DFT results

hexagonal TlGaSeTe [P6₃mc, #186], sheet, 1 layer by PBE+D3(BJ) -> work function 4.8 eV
cubic MnFePtGa intermetallic [F4̄3m, #216], (110) surface plane, 8.5 Å film by DFT (PBE) -> work function 4.7 eV
tetragonal yttrium ruthenium phosphide (YRu₂P₂) [I4/mmm, #139], (100) surface plane, 6.0 Å film by DFT (PBEsol) -> work function 4.2 eV
monoclinic niobium tin sulfide (NbSnS₄) [P2/m, #10], sheet, 2 layers by DFT (PBEsol) -> work function 5.8 eV
monoclinic ordered Zr₀.₂₅Ti₀.₇₅N [C2/m, #12], (010) surface plane, 6.1 Å film by DFT (PBEsol) -> work function 3.2 eV
hexagonal ordered Sn₀.₅Ge₀.₅ [P6̄m2, #187], (0001) surface plane, 21.1 Å film, hydrogen-capped by WC -> work function 4.4 eV
cubic molybdenum [Im3̄m, #229], (110) surface plane, 11.1 Å film by r2SCAN meta-GGA -> work function 4.5 eV [lab value: work function = 4.95 eV ((110) face)]
CoNiSi4 [R-3m], (11-20) surface, 7.6 Å film by DFT (PBE) -> work function 4.9 eV
FeB-type hafnium monosilicide [Pnma, #62], (100) surface plane, 6.8 Å film by DFT (PBEsol) -> work function 2.9 eV
orthorhombic tantalum vanadium oxide (TaVO₄) [Cmmm, #65], (010) surface plane, 6.7 Å film by DFT (PBE) -> work function 4.6 eV
manganese phosphide, (100) film, about 8 Å thick, with Te for the outermost P by DFT-LDA -> work function 4.6 eV
AgCu2Sn [Pmn21], (100) surface, 6.7 Å film by revPBE -> work function 4.3 eV
NiAs2, (001) film, about 9 Å thick by rev-vdW-DF2 -> work function 5.0 eV
orthorhombic manganese arsenide [Pnma, #62], (100) surface plane, 8.1 Å film by DFT (PBEsol) -> work function 4.9 eV
monoclinic Si₄C₃Ge [Cm, #8], (010) surface plane, 4.8 Å film by r2SCAN meta-GGA (remark: doubtful) -> work function 5.1 eV
tetragonal strontium copper antimonide (SrCu₂Sb₂) [P4/nmm, #129], (100) surface plane, 11.5 Å film by vdW-DF -> work function 3.9 eV